DFT results

1. V5Ru in Cmmm, +0.75% biaxial strain in the (100) plane: DFT (r2SCAN) (remark: without LO-TO splitting) highest optical phonon frequency at Γ 301 cm-1
2. GaB4N4P in R3m, #160: hybrid DFT (HSE06) heat of formation -0.47 eV per atom
3. WTi in Fd-3m: DFT (r2SCAN) N(E) within ~0.2 eV of EF 1.390 states/eV per atom, polarization-averaged intraband plasma energy 6.879 eV, orientation-averaged ρλ product 5.091 10⁻¹⁶ Ω m²
4. rock-salt SrO in Fm-3m: DFT (PBEsol) total (electronic + ionic) dielectric constant 19.2 [experiment: static permittivity = 13.3 (273 K, dielectric measurement at 2 MHz)]
5. intermetallic Ti2Ag in I4/mmm, #139: EAM (force field) softest optical mode frequency at q = 0 (negative if unstable) 111.7 cm-1
6. gold nickel antimonide (AuNiSb) in F-43m, #216: DFT (PBEsol) (remark: without LO-TO splitting) highest optical phonon frequency at Γ 212 cm-1
7. Ca2SnGeCl8 in P-1, #2: r2SCAN+rVV10 cell volume per atom 27.5 Å³ per atom
8. indium gold antimonide (InAu2Sb) in P1, #1: hybrid DFT (HSE06) computed energy band gap 0.00 eV
9. HfNb2CN2 in Immm, #71, on the lattice of HfZr2CN2: GAM computed energy band gap 0.00 eV
10. strontium hafnium oxide (Sr2HfO4) in Pbam, #55: DFT (PBEsol) (remark: without LO-TO splitting) highest optical phonon frequency at Γ 631 cm-1
11. sodium potassium titanium sulfide (NaK3TiS4) in P-43m, #215: hybrid DFT (HSE06) computed energy band gap 2.50 eV
12. intermetallic MoCu3Zn2 in P4/mmm, #123: PET-OMat-S (machine-learned potential) (remark: without LO-TO splitting) highest optical phonon frequency at Γ 228 cm-1
13. hafnium tantalum aluminum carbide (HfTaAlC) in P-6m2, #187, on the lattice of TiTaAlC: DFT (r2SCAN) computed energy band gap 0.00 eV
14. aluminum antimonide (AlSb) in P63/mmc, #194, +1% biaxial strain in the (0001) plane: DFT (LDA) softest optical mode frequency at q = 0 (negative if unstable) 106.9 cm-1
15. intermetallic Mg2LuAg in F-43m, #216: hybrid DFT (HSE06) N(E) within ~0.2 eV of EF 0.511 states/eV per atom, mean carrier speed at the Fermi energy 6.163 10⁵ m/s, polycrystalline shear modulus in the Voigt-Reuss-Hill approximation 24.82 GPa, VRH-averaged elastic modulus E 64.33 GPa, elastic constant C11 67.72 GPa, elastic constant C12 44.92 GPa
16. In2Sb in P63/mmc: TM cell volume per atom 25.7 Å³ per atom
17. RbNa2F3 in Immm: r2SCAN-L computed energy band gap 5.91 eV
18. LaLuTa2O8 in C2: DFT (r2SCAN) (remark: without LO-TO splitting) highest optical phonon frequency at Γ 815 cm-1
19. AgZrPO5 in C2/c, #15: SevenNet-l3i5 (machine-learned potential) polycrystalline shear modulus in the Voigt-Reuss-Hill approximation 37.45 GPa, VRH-averaged elastic modulus E 98.52 GPa, Voigt-Reuss-Hill Poisson ratio ν_VRH 0.315, isotropic aggregate VP 5.466 km s⁻¹, transverse sound velocity vt of the polycrystalline aggregate 2.839 km s⁻¹, θD^el 393.9 K
20. intermetallic SnAuAgIn in I-4m2, #119: DFT (r2SCAN) cell volume per atom 21.0 Å³ per atom
21. CsYS2 in R-3m: DFT (PBEsol) cell volume per atom 28.0 Å³ per atom
22. magnesium tungsten aluminum carbide (MgW4AlC2) in P-6m2, #187: DFT (PBEsol) cell volume per atom 13.5 Å³ per atom
23. B19 TiPd, +2.4% biaxial strain in the (100) plane: DFT (LDA) (remark: without LO-TO splitting) highest optical phonon frequency at Γ 248 cm-1
24. tungsten nitride (WN2) in P-6m2, #187, -2.4% biaxial strain in the (10-10) plane: DFT (r2SCAN) total (electronic + ionic) dielectric constant 12.9
25. In4Al2PAs5 in P3m1, #156: PBEsol+D3(BJ) CBM effective mass 0.05 m_0
26. LaYCuZn in P4mm: hybrid DFT (HSE06) elastic constant C13 42.21 GPa, elastic constant C33 82.47 GPa, elastic constant C44 27.96 GPa, Voigt-Reuss-Hill Poisson ratio ν_VRH 0.289, isotropic aggregate VP 3.847 km s⁻¹, transverse sound velocity vt of the polycrystalline aggregate 2.097 km s⁻¹
27. intermetallic W4CuAgAl6 in C2/m, #12: hybrid DFT (HSE06) softest optical mode frequency at q = 0 (negative if unstable) 31.44 cm-1
28. Cd3HgZn3Te7 in R3m: Stillinger-Weber (force field) elastic constant C44 16.08 GPa, Voigt-Reuss-Hill Poisson ratio ν_VRH 0.320, isotropic aggregate VP 3.462 km s⁻¹, transverse sound velocity vt of the polycrystalline aggregate 1.781 km s⁻¹, θD^el 188.3 K
29. strontium calcium oxide (SrCaO4) in P2/c, #13: DFT (PBEsol) isotropic aggregate VP 5.975 km s⁻¹, transverse sound velocity vt of the polycrystalline aggregate 3.202 km s⁻¹, θD^el 446.3 K
30. SrPdRhGe2 in I-4m2: DFT (r2SCAN) ρ 7.563 g/cm3, average nearest-neighbor distance 2.656 Å, unit-cell edge length a 4.273 Å, c-axis lattice parameter 10.64 Å, mean distance d_avg of the 16 nearest atoms from the Sr site 3.367 Å
31. magnesium indium lead chloride (MgIn2PbCl6) in R3, #146: PET-MAD-S 1.6 (machine-learned potential) cell volume per atom 29.2 Å³ per atom
32. intermetallic NiAl2 in Fm-3m, #225: EAM (force field) softest optical mode frequency at q = 0 (negative if unstable) 226.8 cm-1